Calculated properties

formula  symmetry  case  experimental value  theory  remark  volume [Å³/atom]
SnGeSiN4  Cm, monoclinic  -  -  GGA-PBEsol  -  10
W2VN3  C2/m  -  -  SevenNet-0 (machine-learned potential)  doubtful: it relaxed to a cell whose proportions differ from the given one's by over 8%  10
ordered BaHf0.5Zr0.5O3  P4/mmm, tetragonal  -  -  GGA-PBEsol  -  14
Ti  Im-3m, cubic  -  volume 17.68 Å³/atom (298 K, diffraction)  PET-OMat-S (machine-learned potential)  -  17
Cs2S  P63/mmc, hexagonal  -  Cs2S (Pnma): volume 39.93 Å³/atom (diffraction)  GGA-PBE  -  40
RuBC  P63mc, hexagonal  -  -  PET-OMat-S (machine-learned potential)  -  9
In4P2BiSb  R3m, rhombohedral  -  -  MACE-MPA-0 (machine-learned potential)  -  32
CaF2-type PtAl2  -  +2% biaxial strain in the (001) plane  unstrained PtAl2 (Fm-3m): volume 17.20 Å³/atom (diffraction)  MEAM (force field)  -  18
ordered Sn0.25Si0.75O2  C2/m, monoclinic  -  -  revTPSS  -  9
YNbCoAu  Amm2, orthorhombic  -  -  r2SCAN meta-GGA  -  19
Li3NbS4  P-43m  +2.25% biaxial strain in the (001) plane  -  PET-OMat-S (machine-learned potential)  -  29
CuAl2-type Ta2Ni  -  -  volume 15.55 Å³/atom (diffraction)  GGA-PBE  -  16